1. GeS₂ (space group P4₂/nmc, tetragonal): r2SCAN+rVV10 calculated bandgap energy 1.53 eV; vs experimental value: GeS2 (phase not stated): band gap = 3.4 eV
2. Ba5SrS2Se4 (space group C2/m): GW (G0W0@PBEsol) calculated bandgap energy 3.18 eV
3. TiZrBa₂O₆ (space group Fm3̄m, cubic): revPBE0 calculated bandgap energy 4.67 eV; vs experimental value: TiZrBa2O6 (alloy, Pm-3m): band gap = 3.3 eV (diffuse reflectance)
4. WSTe (space group R3m, rhombohedral), -1% biaxial strain in the (0001) plane: HSE06+D3(BJ) calculated bandgap energy 0.78 eV
5. Pb2SSe (space group C2/m), -3% biaxial strain in the (001) plane: hybrid DFT (HSE06) calculated bandgap energy 0.20 eV; vs experimental value: unstrained PbS0.5Se0.5 (alloy, Fm-3m): band gap = 0.33 eV (300 K)
6. InAgS₂ (space group P3m1, trigonal): DFT (r2SCAN) calculated bandgap energy 0.00 eV; vs experimental value: InAgS2 (phase not stated): band gap = 1.95 eV
7. Zn₃BeTe₃S (space group Cm, monoclinic): BLYP calculated bandgap energy 1.62 eV
8. SnPb₅S₅Te (space group P3m1, trigonal), -3% biaxial strain in the (11-20) plane, other dimensions held: DFT (LDA) calculated bandgap energy 0.00 eV
9. ZrHf₂SSe₅ (space group Cm, monoclinic), +1% biaxial strain in the (001) plane: HSE06+D3 calculated bandgap energy 1.35 eV
10. P (space group P2/m, monoclinic), +1% uniaxial strain along [010]: OFR2 (remark: doubtful: the gap is so narrow that the bands may be crossed or inverted) calculated bandgap energy 0.07 eV; vs experimental value: unstrained P (black phosphorus, Cmce): band gap = 0.31 eV (single crystal, direct, bulk)
11. SnInCu₆ (space group Fm3̄m, cubic): DFT (r2SCAN) calculated bandgap energy 0.00 eV
12. V₃Ba₂O₉ (space group P2₁, monoclinic): HSEsol calculated bandgap energy 2.69 eV